Simulation summary

Calculations on Ca$_2$PbO$_3$ (P2$_1$/m, monoclinic) with r²SCAN+rVV10 yield a density of 6.08 g/cm3, a signed distance to the hull of all other phases (positive above) of 62 meV per atom and a cohesive energy of the solid of 5.23 eV atom⁻¹.

Calculations on Sm$_2$Zn$_6$Sb$_7$ (R$\bar{3}$m, rhombohedral) with r2SCAN meta-GGA (remark: 4f moments left out) yield a magnetic moment per atom of 0.00 μB per atom.

With r2SCAN meta-GGA, we obtain for Heusler Ni$_2$ZnGe a volume per atom of 11.8 Å^3/atom.

With r2SCAN meta-GGA, we obtain for ordered LiMg$_{0.75}$Cd$_{0.25}$As (P$\bar{4}$3m, cubic) a formation energy of -0.82 eV atom⁻¹.

With HSE06 hybrid DFT, we obtain for Sr2PdO3 (Immm) a calculated direct gap E$_g$^dir of 2.36 eV and a density of 6.08 g/cm3. When Sr2PdO3 (Immm) is measured, the density is 6.06 g/cm³ (X-ray density, X-ray powder diffraction).

Calculations on Cs2Co2O5 (Cccm) with r²SCAN+U yield a formation energy of -1.19 eV atom⁻¹.

Calculations on NbSiCl$_8$ (Immm, orthorhombic) with r²SCAN+rVV10 yield a density of 2.61 g/cm3, a signed distance to the hull of all other phases (positive above) of 8 meV per atom and a cohesive energy of the solid of 3.76 eV atom⁻¹.

Calculations on Cs$_2$TiS$_3$ (Cmcm, orthorhombic) with DFT (PBEsol) yield a calculated direct gap E$_g$^dir of 1.11 eV.

With r2SCAN meta-GGA, we obtain for ZrB (zirconium monoboride) (Cmcm, orthorhombic) a volume per atom of 13.5 Å^3/atom.

Calculations on SrHgS$_2$ (R$\bar{3}$m, rhombohedral) with HSE06 hybrid DFT yield a magnetic moment per atom of 0.00 μB per atom.

With r2SCAN meta-GGA, we obtain for SrMn$_2$P$_2$ (P$\bar{3}$m1, trigonal) a magnetic moment per atom of 0.00 μB per atom.

With HSE06 hybrid DFT, we obtain for Bi$_2$TeS$_2$ (Immm, orthorhombic) a calculated direct gap E$_g$^dir of 1.32 eV.

Calculations on Mg4CdTe5 (R3m) with r2SCAN meta-GGA yield a density of 4.13 g/cm3, a signed distance to the hull of all other phases (positive above) of 1 meV per atom and a cohesive energy of the solid of 2.89 eV atom⁻¹.

Calculations on KLi$_2$YBi$_2$ (P$\bar{3}$m1, trigonal) with r2SCAN meta-GGA yield a modulus of rigidity of 20.4 GPa and a Young's modulus of 48 GPa.

Calculations on LiAlSi4O10 (P2) with r2SCAN meta-GGA yield a volume per atom of 13.3 Å^3/atom. Measurements on LiAlSi4O10 (P2/c) find a volume of 13.25 Å³/atom (diffraction).

Calculations on BaBe(OH)$_4$ (P$\bar{1}$, triclinic) with r²SCAN+rVV10 yield a magnetic moment per atom of 0.00 μB per atom.

With HSE06 hybrid DFT, we obtain for CsScS$_2$ (P6$_3$/mmc, hexagonal) a calculated energy gap of 2.65 eV.

Calculations on AgMgF3 (R-3) with HSE06 hybrid DFT yield a calculated direct gap E$_g$^dir of 3.98 eV, a density of 4.58 g/cm3 and a signed distance to the hull of all other phases (positive above) of 25 meV per atom.

Calculations on Ti3Fe2RuGe3 (Amm2) with r2SCAN meta-GGA yield a magnetic moment per atom of 0.00 μB per atom.

With r2SCAN meta-GGA, we obtain for HgIn$_2$S$_4$ (mercury indium sulfide) (P$\bar{4}$2c, tetragonal) a density of 5.09 g/cm3, a signed distance to the hull of all other phases (positive above) of 41 meV per atom and a cohesive energy of the solid of 3.04 eV atom⁻¹. Experiment gives HgIn2S4 (spinel, Fd-3m) a density of 5.79 g/cm³.

Calculations on RbMnO$_4$ (rubidium permanganate) (I4$_1$/a, tetragonal) with HSE06 hybrid DFT yield a calculated energy gap of 3.24 eV.

Calculations on Rb$_2$Ni$_2$F$_9$ (Cm, monoclinic) with r²SCAN+U (remark: the magnetic order is undecided) yield a magnetic moment per atom of 0.08 μB per atom.

Calculations on filled skutterudite BaFe$_4$P$_{12}$ with DFT (PBE) yield a density of 4.97 g/cm3, a signed distance to the hull of all other phases (positive above) of 57 meV per atom, a cohesive energy of the solid of 4.25 eV atom⁻¹ and a DOS at E$_F$ of 0.47 per eV per atom.

Calculations on SrCaMnSb$_2$ (Pna2$_1$, orthorhombic) with r2SCAN meta-GGA yield a maximal altermagnetic spin-splitting energy of 0.13 eV, a mean altermagnetic spin-splitting energy ⟨ΔE⟩ of 0.016 eV and an E(lowest non-altermagnetic order) − E(lowest altermagnetic order) of 10.6 meV per magnetic atom.

Calculations on CaH(NH$_2$) (Pnma, orthorhombic) with r2SCAN meta-GGA yield a formation energy of -0.65 eV atom⁻¹.

With r²SCAN+rVV10, we obtain for TiCl2F (P42/mmc) (remark: the magnetic order is undecided) a maximum on-site magnetic moment of 0.66 μ_B, a μ$_{0M}$ of 0.00 T and a ferromagnetic stabilization energy relative to the lowest competing magnetic order of -0.1 meV per magnetic atom.

With r2SCAN meta-GGA, we obtain for BaSrPdH$_4$ (Pnma, orthorhombic) an ε$_∞$ (r2SCAN) of 6.22.

Calculations on D022 VNi3 (I4/mmm) with PBEsol+DMFT at 600 K with a fixed double counting, paramagnetic yield an E$_g$ (DMFT, paramagnetic) of 0.0 eV, a DMFT quasiparticle mass enhancement m*/m$_b$ of 1.4, a coefficient of the T-linear electronic heat capacity per formula unit in DMFT of 7.3 mJ/(mol K²), a highest DMFT-calculated instantaneous local moment along the quantization axis of 1.89 μ_B and a largest PM-state long-lived site magnetic moment along one axis calculated with DMFT of 0.2 μ_B.

With r²SCAN+rVV10, we obtain for Mn4Te3S (Cmcm) a maximum on-site magnetic moment of 4.29 μ_B, a μ$_{0M}$ of 0.00 T and a ferromagnetic stabilization energy relative to the lowest competing magnetic order of -174 meV per magnetic atom.

With DD-r²SCANH with spin-orbit coupling, we obtain for Ga$_2$TeS$_2$ (I4$_1$md, tetragonal) a DD-r2SCANH minimum direct gap minus fundamental gap of 0.08 eV.

With DFT (PBE), we obtain for BaZnSbH (P3m1) a calculated direct gap E$_g$^dir of 1.11 eV.

Calculations on AsHBr$_2$ (Cmc2$_1$, orthorhombic) with rev-vdW-DF2 yield a magnetic moment per atom of 0.00 μB per atom.